How well do first-principles methods describe C7H5Cl2FN2O3 (P-1)?

Volume
- calculated, r2SCAN+rVV10: 10.86 Å³/atom
- experiment: 11.38 Å³/atom (173 K, diffraction)